Computed values

r²SCAN run on tetragonal perovskite KNbO3, uniaxial [001] strain of -4.5% finished: calculated band gap = 1.9 eV
r²SCAN run on rhombohedral CaTiSb2 (R3m) finished: calculated band gap = 0.0 eV
HSE06 run on cubic TaOs2In (Fm-3m) (remark: doubtful) finished: calculated band gap = 0.3 eV
HSE06 run on monoclinic SnTi2S6 (C2/m) finished: calculated band gap = 1.2 eV
HSE06 run on orthorhombic MgHgZnS3 (Imm2) finished: calculated band gap = 2.3 eV
HISS+SOC run on Zr2CO (R-3m) finished: calculated band gap = 0.0 eV
r²SCAN run on cubic Sn6SiO8 (F-43m), shear strain of +3.38% between the [110] and [001] directions finished: calculated band gap = 1.9 eV
HSEsol+SOC run on orthorhombic CaAg3Zn2 (Cmmm) finished: calculated band gap = 0.0 eV
BEEF-vdW run on Li2Ba2ZrSe3S2 (C2/m) finished: calculated band gap = 0.8 eV
HSE06 run on cubic PtNiSi (F-43m), in the PtPdSi lattice finished: calculated band gap = 0.0 eV; vs experimental value: unstrained PtNiSi (P-62m): band gap 0 eV (metallic, no gap)
GLLB-SC run on orthorhombic PbSi4C5 (Imm2) finished: calculated band gap = 1.7 eV
LDA run on cubic Sc2RuAl (Fm-3m) finished: calculated band gap = 0.0 eV